With LDA, we obtain for GeC (germanium carbide) (P-6m2, hexagonal) a mean electron mass of 0.35 m_e.
Calculations on a sheet of HfSeTe with PBE+D3(BJ) yield a work function of 4.77 eV.
With PBEsol+D3, we obtain for Cs2CdPbBr6 (P4/mmm, tetragonal) (2 + 2 superlattice) an energy of formation of -1.75 eV/atom.
With LDA, we obtain for a 2D form of PtSe2 (platinum diselenide) an electron affinity of 4.55 eV.
With HSE06, we obtain for a sheet of GaSe an ionization energy of 6.39 eV.
Calculations on TaP2 (tantalum diphosphide) (C2/m, monoclinic) with PBE yield a volume of 16.1 Å³/atom.
Calculations on MgCdPbZnTe4 (Cm) (2 + 2 superlattice) with PBEsol yield a volume of 33.5 Å³/atom.
In experiments on PtSi (Pnma), the formation enthalpy is -120 kJ/mol (298.15 K). With PBEsol, we obtain for MnP-type platinum silicide an energy of formation of -0.74 eV/atom.
Calculations on PdRh (Pmmn) (2 + 2 superlattice) with LDA yield a volume of 13.7 Å³/atom.
Calculations on a 2D form of TiS2 (titanium disulfide) with HSE06 yield a computed smallest direct gap of 1.111 eV.
With vdW-DF-cx, we obtain for Hf2Zr2CN3 (C2/m) (2 + 2 superlattice) a volume of 12.0 Å³/atom.
With PBEsol, we obtain for Cd4AsPCl2 (Pm) (2 + 2 superlattice) a volume of 28.0 Å³/atom.
Calculations on NbWAl10 (P321, trigonal) (2 + 2 superlattice) with PET-MAD-S 1.6 (machine-learned potential) yield a bulk modulus of 112 GPa.
Calculations on LuAuGe (P63mc, hexagonal) with PBEsol yield a density of states within about 0.4 eV of the Fermi level of 0.160 states/eV per atom.
Calculations on TaVNb2N4 (Pmm2, orthorhombic) (1 + 1 superlattice) with AM05 yield a volume of 10.1 Å³/atom.
With PBE0@PBE, we obtain for a 2D form of Bi2Se2Te (two layers, turned 180°, Se over Bi) an ionization energy of 6.06 eV.
Calculations on TiVGe2 (Immm, orthorhombic) with PBE (remark: doubtful: it includes the strain energy of another functional's geometry) yield an energy of formation of -0.29 eV/atom.
Calculations on InGaAl2AsP2Sb (Pm, monoclinic) (2 + 2 superlattice) with LDA (remark: doubtful: the gap is so narrow that the bands may be inverted) yield a hole mass (harmonic mean over directions) of 0.156 m_e.
As measured, TiO2 (P42/mnm) has a formation enthalpy of -946.01 kJ/mol (rutile, 298 K). Calculations on rutile titanium dioxide with PBE yield an energy of formation of -3.04 eV/atom.
Calculations on HfTaCN (R3m, rhombohedral) with PBE yield a density of states within about 0.4 eV of the Fermi level of 0.299 states/eV per atom.
Calculations on CsKAl2F8 (P-4m2, tetragonal) (2 + 2 superlattice) with r2SCAN (remark: doubtful) yield a hole mass (harmonic mean over directions) of 5.325 m_e.
With SevenNet-l3i5 (machine-learned potential), we obtain for Mg6O4SeS (P-3m1, trigonal) (2 + 2 superlattice) an energy of formation of -1.96 eV/atom.
With LAK, we obtain for HfTiTa2N4 (P2/m, monoclinic) (remark: doubtful: it includes the strain energy of another functional's geometry) an energy of formation of -1.34 eV/atom.
With optB86b-vdW, we obtain for ScTaAlAs (Pm, monoclinic) (remark: doubtful: it includes the strain energy of another functional's geometry) an energy of formation of -0.46 eV/atom.
With PBE+D3(BJ), we obtain for a sheet of PtSSe (two layers, turned 180°, Se over S) (remark: doubtful) an ionization energy of 6.25 eV.
Calculations on H2CaCdO2Cl2 (P3m1, trigonal) (3 + 3 superlattice) with r2SCAN yield a mean electron mass of 0.53 m_e.
With PBE+D3(BJ), we obtain for a 2D form of Ga2SeS (two layers, turned 180°, S over a hollow) (remark: doubtful) an ionization energy of 5.43 eV.
Calculations on PtNi2Cu (P3m1) with PET-OMat-S (machine-learned potential) yield a bulk modulus of 193 GPa.
Calculations on In2Ga2P2BiSb (P3m1, trigonal) (1 + 1 superlattice) with LDA yield a volume of 26.9 Å³/atom.
Calculations on a 2D form of BSb (boron antimonide) (two layers, parallel, Sb over Sb) with LDA yield a binding energy of the two layers of 0.069 J/m².
With MACE-MPA-0 (machine-learned potential), we obtain for Y2TaNbO8 (P1, triclinic) (2 + 2 superlattice) a volume of 12.4 Å³/atom.
With SCAN, we obtain for PdAuSn4Bi4 (C2, monoclinic) (1 + 1 superlattice) a density of states within about 0.4 eV of the Fermi level of 0.454 states/eV per atom.